Simulation summary

Al2BP3 in I-4m2 by LDA => calculated band gap 0.78 eV
TeO2 in Fdd2, +3% biaxial strain in the (001) plane by PBE0 => calculated band gap 4.81 eV; vs observed: unstrained TeO2 (α, P41212): optical gap = 3.75 eV
Rb2MnSnS4 in #121 by N12 => calculated band gap 0.93 eV
Al5P2As2Bi in R3m, -1% biaxial strain in the (0001) plane by r2SCAN+SOC => calculated band gap 0.00 eV
VPd2Ni in P4/mmm by r²SCAN => calculated band gap 0.00 eV
ordered MgTe0.5Se0.5 in #26 by r²SCAN => calculated band gap 2.86 eV
Ag3AuSe2 in #155, +1% [11-20] uniaxial strain by r2SCAN+SOC (remark: doubtful: the gap is so narrow that the bands may be crossed or inverted) => calculated band gap 0.14 eV; vs observed: unstrained Ag3AuSe2 (I4132): band gap = 0.9 eV (powder, diffuse reflectance)
InBi in P42/mnm by M06-2X (remark: doubtful: the run may have ended in a false, metastable or unconverged electronic or spin state) => calculated band gap 1.09 eV
thortveitite (scandium disilicate) in #12 by PBE0 => calculated band gap 7.18 eV
ordered InP0.25As0.25Sb0.5 in #111 by B3LYP => calculated band gap 0.00 eV
NbRu2CN2 in #38 by HISS+SOC => calculated band gap 0.00 eV
ordered Mg0.25Cd0.75S in #160, -3% (10-10) biaxial strain by r²SCAN => calculated band gap 1.85 eV
KNa2VO4 in #121, pressure: 2.5 GPa by PBEsol => calculated band gap 3.87 eV
ordered In0.25Ga0.75P0.75As0.25 in #160, constrained to the InGa3P3Sb lattice by GW (G0W0 from r2SCAN) => calculated band gap 0.83 eV
Cs2Rb2AuI2Br in #65 by GW (G0W0 from r2SCAN) => calculated band gap 5.50 eV
double perovskite Ba2CdWO6 by r2SCANh => calculated band gap 4.33 eV
CuAgZnGeS4 in #82 by HSE06 => calculated band gap 1.58 eV
InAuSb2 in P3m1 by HSE06 => calculated band gap 0.00 eV
MAX-phase V2GaC, +1.5% (0001) biaxial strain by optB86b-vdW => calculated band gap 0.00 eV
Sr2MnO2Cl2 in #139, +1.6% [001] uniaxial strain by HSE06 => calculated band gap 1.30 eV
MoSiGe in #153, +1.5% (0001) biaxial strain by HSE06 => calculated band gap 0.50 eV
YBi3O4Se2 in Amm2, -0.5% biaxial strain in the (001) plane by HSE12s => calculated band gap 2.18 eV
MoSi2-type Zr2Pd by HSE06 => calculated band gap 0.00 eV
Pb2HgSn3S6 in #12 by HSE06 => calculated band gap 0.82 eV